Computed values

1. BaMn2Sb2 (I4/mmm), -1.2% uniaxial strain along [110]: GGA-PBEsol (remark: not the ground state) lattice constant a 4.417 Å, lattice constant c 12.64 Å, density 6.609 g/cm³, mean distance to the nearest neighbour 2.823 Å, shortest distance from Mn to its first shell of neighbours 2.644 Å, longest distance from Mn to its first shell of neighbours 2.644 Å [experimental value: unstrained BaMn2Sb2 (tetragonal ThCr2Si2-type, I4/mmm): a = 4.397, c = 14.33 Å (single crystal, 300 K, single-crystal XRD)]
2. In₂PAs (P4̄m2): SevenNet-l3i5+D3(BJ) (machine-learned potential) volume 27.0 Å³ per atom
3. Zn₃SeTe₂ (P3m1): Stillinger-Weber (force field) elastic constant C44 25.25 GPa, Poisson's ratio (Hill average) 0.321, longitudinal speed of sound in a polycrystal 4.396 km/s, transverse speed of sound in a polycrystal 2.259 km/s, elastic Debye temperature 252.7 K
4. L12 Pt₃Ga, uniaxially strained by +1.5% along [111], zero transverse strain: GGA-PBEsol mean distance to the nearest neighbour 2.750 Å, shortest distance from Ga to its first shell of neighbours 2.750 Å, longest distance from Ga to its first shell of neighbours 2.778 Å
5. LaAlO₃ (I4/mcm): RPBE calculated smallest direct gap 3.755 eV [experimental value: LaAlO3 (R-3c): band gap = 5.6 eV (single crystal, optical measurement)]
6. Ca₃MnCr₂O₈ (P2₁): PBE+U energy of formation -2.64 eV per atom
7. KSbO₃ (Pnma), (100)-plane biaxial strain: +2.4%: PET-OMAD-S (machine-learned potential) (remark: doubtful) volume 13.1 Å³ per atom [experimental value: unstrained KSbO3 (R-3): volume = 15.11 Å³/atom (diffraction)]
8. BN (P63/mmc): rVV10 (remark: doubtful) hole mass (harmonic mean over directions) 1.176 m_e